Computed values

formula & symmetry & system & theory & average volume per atom [A^3/atom] & expt. \\
\hline
orthorhombic YPtGa2 & Cmcm & non-spin-polarized & r²SCAN & 18.3 & - \\
orthorhombic CoBeB & Pnma & - & r²SCAN & 8.1 & - \\
orthorhombic Ag2HgGeSe4 & Pmn21 & - & r2SCAN+rVV10 & 26.0 & - \\
BaZr2SnS6 & Pmn21 & - & r²SCAN & 24.2 & - \\
tetragonal barium calcium tungsten oxide & I4/m & - & GGA-PBE & 15.2 & volume = 14.76 Å³/atom (diffraction) \\
tetragonal SrCaCu2N2 & P-4m2 & - & r²SCAN & 16.2 & - \\
orthorhombic KTiF4 & Cmcm & - & r2SCAN+U & 15.8 & - \\
Li12Ba4La & Pmm2 & - & r²SCAN & 33.4 & - \\
orthorhombic RbBaCuO2 & Cmcm & non-spin-polarized & r²SCAN & 20.7 & - \\
trigonal PtAu2In4Al2 & P-3m1 & - & r²SCAN & 21.4 & - \\
orthorhombic Cs4Ag3InTe4Cl2 & C222 & - & r²SCAN & 35.3 & - \\
PtCuAl & P63/mmc & - & r²SCAN & 13.8 & - \\
orthorhombic WIr2 & Pnma & - & r²SCAN & 14.6 & - \\
trigonal CsAu3Se2 & P-3m1 & - & HSE & 34.4 & volume = 29.64 Å³/atom (diffraction) \\
Rb2KHoF6 & Fm-3m & - & r²SCAN & 20.1 & - \\
hexagonal ThPtGe & P63mc & - & GGA-PBEsol & 21.2 & - \\
tetragonal lithium aluminium sulfate & P-4 & - & r²SCAN & 14.6 & - \\
KMnI4 & R-3 & - & GGA-PBE & 42.8 & - \\
triclinic CuW3TeI5 & P-1 & - & r2SCAN+rVV10 & 30.0 & - \\
monoclinic yttrium nickelate & C2/m & - & r2SCAN+U & 10.6 & - \\
rhombohedral Cs2CuInCl6 & R-3m & - & r2SCAN+rVV10 & 26.9 & - \\
monoclinic Cr4NiSb5 & C2 & - & r²SCAN & 20.4 & - \\
orthorhombic CaPbEu2Se4 & Pmmm & - & r²SCAN & 28.5 & - \\
monoclinic CaAlSi & C2/m & - & GGA-PBEsol & 23.0 & - \\
triclinic Li7Sb3S11 & P1 & - & r²SCAN & 23.1 & - \\
trigonal BaSrFe4O8 & P-31m & - & r2SCAN+U & 14.9 & volume = 14.83 Å³/atom (diffraction) \\
orthorhombic Nb2NiOs5 & Amm2 & - & r²SCAN & 14.5 & - \\
tetragonal indium sesquitelluride & I-4 & - & r2SCAN+rVV10 & 38.4 & In2Te3 (F-43m): volume = 35.18 Å³/atom (diffraction) \\
Ba2HgO2I2 & C2/m & - & r2SCAN+rVV10 & 28.7 & - \\
tetragonal CeAsS & P4/nmm & - & GGA-PBE & 22.0 & - \\
hexagonal TaAl2 & P6/mmm & - & r²SCAN & 16.0 & - \\
NaGeP & P213 & - & r²SCAN & 21.5 & - \\